Simulation summary

Within BLYP, monoclinic hafnium dioxide is found to have a calculated smallest valence-to-conduction band separation at the same k-point of 4.14 eV. In experiments on it, the smallest direct gap is 5.61 eV (monoclinic, powder, 300 K, diffuse reflectance). CsBa₂SnS₄Cl (P2₁/c, no. 14) (geometry optimized at the r²SCAN+rVV10 level) was studied in PBEsol-1/2, where its calculated smallest valence-to-conduction band separation at the same k-point equals 3.43 eV. Within r2SCANh, vacancy-ordered double perovskite rubidium hexabromostannate(IV) (geometry optimized at the r²SCAN+rVV10 level) is found to have a calculated smallest valence-to-conduction band separation at the same k-point of 2.21 eV. α-bismuth trioxide was studied in vdW-DF2, where its calculated smallest valence-to-conduction band separation at the same k-point equals 2.44 eV. In the lab, Bi2O3 (β, tetragonal, P-421c) shows a band gap of 2.58 eV. γ-BWO (at the r2SCAN geometry) was studied in r2SCAN0, where its calculated smallest valence-to-conduction band separation at the same k-point equals 4.33 eV. omeiite (OsAs₂) (Pnnm, no. 58) (at the r2SCAN geometry) was studied in CAM-B3LYP, where its calculated smallest valence-to-conduction band separation at the same k-point equals 4.13 eV. monoclinic zinc diarsenide (at the r2SCAN geometry) was studied in QSGW, where its calculated smallest valence-to-conduction band separation at the same k-point equals 1.22 eV. Measurements on it find a band gap of 0.92 eV. Within B3LYP, Cs₂AgVS₄ (Fddd, no. 70) is found to have a calculated smallest valence-to-conduction band separation at the same k-point of 2.98 eV. Within HSE06+D3, jadarite (NaLiHSiB₃O₈) is found to have a calculated smallest valence-to-conduction band separation at the same k-point of 7.31 eV. Within DD-RSH-CAM with spin-orbit coupling, RbAg₂SbS₄ (P3₂21, no. 154) (geometry optimized at the r²SCAN+rVV10 level) is found to have a calculated smallest valence-to-conduction band separation at the same k-point of 2.50 eV. Bi₄O₃(BO₃)₂ (P2₁/c, no. 14) was studied in HSE06, corrected for spin-orbit coupling, where its calculated smallest valence-to-conduction band separation at the same k-point equals 3.63 eV. Measurements on it find a band gap of 3.02 eV. NaInTe2 (I4/mcm) (on the r2SCAN+rVV10 structure) was studied in DD-RSH-CAM with spin-orbit coupling, where its calculated smallest valence-to-conduction band separation at the same k-point equals 1.75 eV.